formula & space group & system & theory & remark & result & experiment \\
\hline
RuAg2Cu3 & P3m1 & - & PBEsol & - & lattice parameter along the a axis 2.678 Å; unit cell dimension c 13.15 Å; mass per unit volume 10.31 g cm⁻³; nearest-neighbor distance averaged over all atoms 2.591 Å; shortest Ag–X distance (X in the first shell) 2.678 Å; longest Ag–neighbour distance in the first coordination sphere 2.854 Å & - \\
orthorhombic Si1 V5 & Cmmm & +1% isotropic strain within the (001) plane & r2SCAN & - & lattice parameter along the a axis 4.120 Å; lattice parameter b 12.41 Å; unit cell dimension c 3.090 Å; mass per unit volume 5.944 g cm⁻³; nearest-neighbor distance averaged over all atoms 2.546 Å; shortest Si–X distance (X in the first shell) 2.575 Å & - \\
trigonal Al1 In1 P1 Sb1 & P3m1 & - & r2SCAN & - & lattice parameter along the a axis 4.217 Å; unit cell dimension c 7.077 Å; mass per unit volume 4.487 g cm⁻³; nearest-neighbor distance averaged over all atoms 2.564 Å & - \\
tetragonal Fe4 Ga1 & I4/m & - & PBEsol & - & lattice parameter along the a axis 5.542 Å; unit cell dimension c 3.793 Å; mass per unit volume 8.355 g cm⁻³; nearest-neighbor distance averaged over all atoms 2.459 Å & - \\
rhombohedral BiOF (bismuth oxyfluoride) & R3̄m & at 3 GPa & HSE06 & - & lattice parameter along the a axis 3.950 Å; unit cell dimension c 20.01 Å; mass per unit volume 8.991 g cm⁻³; nearest-neighbor distance averaged over all atoms 2.305 Å; shortest O–X distance (X in the first shell) 2.216 Å; longest O–neighbour distance in the first coordination sphere 2.380 Å & BiOF (zavaritskite, P4/nmm) at ambient pressure: density 9 g/cm³ (measured specific gravity) \\
hexagonal CsPbCO₃H & P6̄m2 & - & r2SCAN & - & lattice parameter along the a axis 5.457 Å; unit cell dimension c 4.869 Å; mass per unit volume 5.304 g cm⁻³; nearest-neighbor distance averaged over all atoms 1.872 Å; shortest C–X distance (X in the first shell) 1.294 Å; longest C–neighbour distance in the first coordination sphere 1.294 Å & - \\
CaPdBN & P4/nmm & - & r2SCAN & - & lattice parameter along the a axis 3.760 Å; unit cell dimension c 7.653 Å; mass per unit volume 5.258 g cm⁻³; nearest-neighbor distance averaged over all atoms 1.848 Å & a = 3.774, c = 7.609 Å (tetragonal) \\
PtMn & P4/mmm & - & PBEsol & doubtful: the run may have ended in a false, metastable or unconverged electronic or spin state & lattice parameter along the a axis 2.743 Å; unit cell dimension c 3.692 Å; mass per unit volume 14.94 g cm⁻³ & a = 2.827, c = 3.669 Å (diffraction) \\
orthorhombic Hg1 Na2 S2 Sn1 Te2 & Fmm2 & +1% axial strain in the [001] direction & HSE06 & - & lattice parameter along the a axis 8.344 Å; lattice parameter b 8.951 Å; unit cell dimension c 13.96 Å; mass per unit volume 4.360 g cm⁻³; nearest-neighbor distance averaged over all atoms 2.613 Å; shortest Na–X distance (X in the first shell) 2.741 Å & - \\
orthorhombic La1 O1 Te1 & Cmce & +0.5% isotropic strain within the (001) plane & r2SCAN & - & lattice parameter along the a axis 14.19 Å; lattice parameter b 6.390 Å; unit cell dimension c 6.325 Å; mass per unit volume 6.546 g cm⁻³; nearest-neighbor distance averaged over all atoms 2.556 Å; shortest O–X distance (X in the first shell) 2.436 Å & - \\
trigonal Hg3 Se4 Te2 Zn3 & P3m1 & -4.5% axial strain in the [0001] direction & r2SCAN & - & lattice parameter along the a axis 4.355 Å; unit cell dimension c 20.10 Å; mass per unit volume 6.885 g cm⁻³; nearest-neighbor distance averaged over all atoms 2.527 Å; shortest Te–X distance (X in the first shell) 2.630 Å; longest Te–neighbour distance in the first coordination sphere 2.775 Å & - \\
trigonal C2 Nb1 Si1 & P3m1 & - & r2SCAN & - & lattice parameter along the a axis 3.213 Å; unit cell dimension c 21.96 Å; mass per unit volume 4.906 g cm⁻³; nearest-neighbor distance averaged over all atoms 1.960 Å & - \\